Computed values

When orthorhombic Mg5 N5 V1 (space group Pbcm) is calculated with DFT-r2SCAN, the κ$_{L}$ along a at room temperature (BTE, r2SCAN) is 5.16 W m-1 K-1, the component of the lattice thermal conductivity tensor along b at room temperature (DFT-r2SCAN, BTE) is 4.23 W m-1 K-1, the lattice thermal conductivity along [001] at room temperature obtained by solving the BTE with r2SCAN force constants is 5.82 W m-1 K-1, the phonon MFP at 50% of cumulative κ$_{L}$ at room temperature from the Boltzmann transport equation with r2SCAN is 18.4 nm, the Tr(κ$_{L}$)/3 of the isotopically pure material at room temperature (BTE, r2SCAN functional) is 5.17 W m-1 K-1 and the τ$_{4ph}$⁻¹/τ$_{tot}$⁻¹ for heat-carrying modes (r2SCAN-BTE, T = 300 K) is 11.0 %. When rhombohedral Ga2 Mg3 Se6 (space group R3) is calculated with DFT-HSE06, the ΔH$_{f}$ is -1.06 eV/atom. When trigonal Al2 Nb1 Ti3 (space group P$\bar{3}$m1) is calculated with r2SCAN+rVV10, the hyperbolic bandwidth is 0.00 eV, the metric chroma (C*) is 2, the lightness in CIE L*a*b* colour space is 79, the a* (+ red, − green) is 0.00, the CIELAB b* is 2 and the lowest of the three principal plasma energies is 2.70 eV. When trigonal O4 Y2 (space group P$\bar{3}$m1) is calculated with r2SCANh, the cell volume per atom is 13.5 Å3/atom. In experiments on O4 Y2 (P21/c), the volume is 17.16 Å³/atom (diffraction). We ran HSE06, on the structure from r2SCAN+rVV10 on bixbyite In2O3 (space group Ia-3) and found that its HSE06 electronic dielectric constant is 4.02. As measured, In2O3 (Ia-3) has an electronic permittivity of 3.95. When trigonal Ag1 As2 La1 Zn1 (space group P3m1) is calculated with r2SCAN+rVV10, the ΔH$_{f}$ is -0.81 eV/atom. We ran DFT-r2SCAN on orthorhombic N1 Zn1 Zr2 (space group Cmcm) and found that its cell volume per atom is 15.6 Å3/atom. When tetragonal Ga4 Ge1 Sb2 Te1 (space group I$\bar{4}$2m) is calculated with DFT-r2SCAN, the lattice contribution to the thermal conductivity at room temperature, maximized over direction (Boltzmann equation, r2SCAN functional) is 13.31 W m-1 K-1. We ran DFT-r2SCAN on orthorhombic Ga1 Pt1 Sr2 (space group Amm2) and found that its bulk elastic modulus is 40 GPa. When cubic As4 Si3 (space group P$\bar{4}$3m) is calculated with perturbation theory (r2SCAN), the high-frequency dielectric constant ε$_{∞}$ used in the AMSET calculation is 13.6. When rhombohedral Bi6 O8 S1 (space group R$\bar{3}$) is calculated with r2SCANh (remark: without LO-TO splitting), the highest Γ-point phonon frequency is 648 cm-1. When the (01-1) surface of P (space group P-1) is calculated with r2SCAN+rVV10, the surface energy γ is 0.15 J m-2. When orthorhombic Cu$_{8}$GeS$_{6}$ is calculated with DFT-r2SCAN, the magnetic moment per atom is 0.00 μ_B/atom. When monoclinic Cs2 P4 Sn1 Zn3 (space group Cm) (temperature: 300) is calculated with Boltzmann equation in the hybrid HSE06, the HSE06-BTE ⟨κ$_{l}$⟩ at room temperature is 1.66 W m-1 K-1, the lowest principal lattice thermal conductivity (LTC) at room temperature from an HSE06 phonon BTE calculation is 0.89 W m-1 K-1, the ratio of maximum to minimum directional lattice thermal conductivity at room temperature from the Boltzmann transport equation with HSE06 is 2.73, the phonon ⟨Γ/ω⟩ at room temperature (HSE06, BTE) is 2.70 % and the HSE06 BTE fraction of phonon thermal conductivity arising from intermode tunneling at room temperature is 7.00 %. When the tetragonal Sn1 Y1 Zr1 (001) surface (space group I4/mmm) is calculated with DFT-r2SCAN, the surface energy γ is 0.80 J m-2. When orthorhombic Hf1 Os1 Si1 (space group Ima2) is calculated with DFT-r2SCAN, the ΔH$_{f}$ is -0.91 eV/atom.